DFT results

[r²SCAN] CrRh4RuAl2 in P4/mmm: calculated electronic band gap = 0.0 eV
[GW (G0W0 from r2SCAN)] Ag4In4Se5S3 in P1, +2% biaxial strain in the (001) plane: calculated electronic band gap = 0.9 eV
[HSE] VWAl in P3m1: calculated electronic band gap = 0.0 eV
[r²SCAN] WRu6Ti5 in Cmmm: calculated electronic band gap = 0.0 eV
[mBEEF] FePd4Au in Pmmm, +−+− spin arrangement: calculated electronic band gap = 0.0 eV
[AM05] YTaGe in P4/nmm: calculated electronic band gap = 0.0 eV
[vdW-DF3-opt1] Hf4Ru5Li in P4/mmm, in the Hf4Ru5Zn lattice: calculated electronic band gap = 0.0 eV
[GGA-PBEsol] monoclinic barium bismuthate in C2/m, biaxially strained by +1.5% in the (001) plane: calculated electronic band gap = 0.0 eV
[HSE] B2AsBi in R3m: calculated electronic band gap = 0.8 eV
[LDA] NbPdNi2Si4 in Pm, in the HfPdNi2Si4 lattice: calculated electronic band gap = 0.0 eV
[r2SCANh] In6P4AsSb in P3m1, -2% biaxial strain in the (0001) plane: calculated electronic band gap = 0.2 eV
[HSE] Sr2BiSbO4BrCl in Pm, under 8 GPa pressure: calculated electronic band gap = 4.3 eV
[GGA-PBEsol] MgZrPd2 in Fm-3m: calculated electronic band gap = 0.0 eV
[AM05] AuZn2Ga in P4/mmm: calculated electronic band gap = 0.0 eV
[vdW-DF2] Zn3CdGa2N2O4 in P1: calculated electronic band gap = 1.0 eV
[GGA-PBEsol] PdRu6Sn4 in P3m1, under 3 GPa pressure: calculated electronic band gap = 0.0 eV
[LDA] Mo2As3 in C2/m, +1.6% (001) biaxial strain, out-of-plane dimension fixed: calculated electronic band gap = 0.0 eV
[OFR2] BaIrPb in P4/nmm: calculated electronic band gap = 0.0 eV
[GGA-PBEsol] Sc2BC2 in I4/mmm, biaxially strained by -0.75% in the (001) plane: calculated electronic band gap = 0.0 eV
[BEEF-vdW] Ba3CaPb2O9 in P-3m1: calculated electronic band gap = 0.0 eV
[BEEF-vdW] TiMo3S6Te2 in P3m1: calculated electronic band gap = 0.0 eV
[RS-DDH] ZrSeS4 in P2/m: calculated electronic band gap = 1.2 eV
[HSE] Co2PtAl4 in Imm2: calculated electronic band gap = 0.0 eV
[LDA] SrYMg4Co2 in Amm2: calculated electronic band gap = 0.0 eV
[LDA] TiSe2 in P63mc, at 3 GPa: calculated electronic band gap = 0.0 eV; vs expt.: TiSe2 (1T, normal (undistorted) phase, P-3m1) at ambient pressure: band gap = 0.08 eV (single crystal, ARPES)
[PBEsol+DMFT] GdMnTiSn2 in I-4m2 (remark: not the ground state; 4f levels left out): calculated electronic band gap = 0.0 eV
[HSE] Cu2BiScSe4 in Pmm2: calculated electronic band gap = 1.2 eV
[GGA-PBEsol] ZnGa3 in P4/mmm, +1% strain applied along the [110] axis: calculated electronic band gap = 0.0 eV
[r2SCAN-L] NaLi2Y3S6 in C2/m: calculated electronic band gap = 2.3 eV
[r2SCAN+D3(BJ)] HfSnS2Se2 in P2/m: calculated electronic band gap = 0.0 eV
[SOGGA] BaAu2 in Imma, in the BaHg2 lattice: calculated electronic band gap = 0.0 eV
[rVV10] C6H6N2O2 in Pna21, under 2 GPa pressure: calculated electronic band gap = 2.5 eV